First-principles data

compound; space group; case; expt.; method; remark; electron affinity [eV]
RbTlCdSe2; C2/m; (010) surface, 6.6 Å film; -; DFT (r2SCAN); -; 2.3
Rb4NiO4; C2/m; (010) face, 12.7 Å film; -; hybrid DFT (HSE06); doubtful: this k-mesh is coarse for a metal; 3.6
Rb2ReI6; Fm-3m; (111) surface, 13.0 Å film; -; DFT-PBEsol; not the ground state; 4.6
Zn2Ge3O8; -; (100) surface slab, about 10 Å thick (on the ordered crystal's own axes), with Cd for the outermost Zn; -; DFT-PBEsol; -; 3.1
Fr2AsOF5; I4mm; (100) surface, 12.7 Å film; -; HISS; -; 1.6
Cs2CdGeTe4; I-42m; (100) face, 4.5 Å film; -; DFT (r2SCAN); -; 3.5
Na3LaCl6; R-3; (11-20) face, 3.5 Å film; -; hybrid DFT (HSE06); -; 2.4
MgHg4Se5; I-4m2; (100) face, 4.3 Å film; -; DFT-PBEsol; -; 4.2
LiSrAs; Pnma; (010) face, 11.2 Å film; -; DFT (r2SCAN); -; 1.7
SrAuP; P213; (001) face, 9.8 Å film; -; HISS; -; 3.4
CsLiTiF6; P312; (11-20) face, 10.6 Å film; -; DFT-PBEsol; -; 4.3
K2TlVSe4; I-42m; (100) face, 7.8 Å film; -; revTPSS; -; 4.0
Cs2MgSnTe4; I-42m; (100) surface, 9.0 Å film; -; DFT-PBEsol; -; 3.8
Fr2AgAuCl6; I4/mmm; (100) surface, 3.6 Å film; -; hybrid DFT (HSE06); -; 4.5
LiCl; F-43m; (110) face, 11.5 Å film; -; DFT (LDA); -; 1.9
WSTe; -; substitutional In on the W site (In_W) (6-fold site) in a sheet, 1 in 12; -; r²SCAN+D3(BJ); -; 4.8
MgZn2S2Se; Imm2; (100) face, 11.7 Å film; -; SOGGA; -; 3.6
Cs2HgF4; I4/mmm; (001) face, 21.4 Å film; -; DFT (r2SCAN); -; 2.7
W3Mo2S5Se5; Cm; sheet, 2 layers; -; r²SCAN+D3(BJ); doubtful; 3.9
K2CdO2; Pbcn; (010) surface, 6.1 Å film; -; HISS; doubtful: the cells may differ in a second way, such as a distortion that only some of them made, so their differences needn't come from the stated change; 1.6
SrCuBiSe3; P21/m; (010) face, 4.1 Å film; -; hybrid DFT (HSE06); -; 2.9
Cs2RhF4Cl2; I4/mmm; (100) face, 6.9 Å film; -; DFT (r2SCAN); -; 6.0
In2Al2PSb3; Cm; (010) face, 4.4 Å film; -; hybrid DFT (HSE06); -; 3.4
SnSe; P21/m; two-dimensional (2D) nanosheet, 2 layers; SnSe (orthorhombic (GeS-type, Pnma)): electron affinity 4.03 eV ((100) face, photoemission plus optical absorption); DFT-PBEsol; doubtful: the cells may differ in a second way, such as a distortion that only some of them made, so their differences needn't come from the stated change; 3.6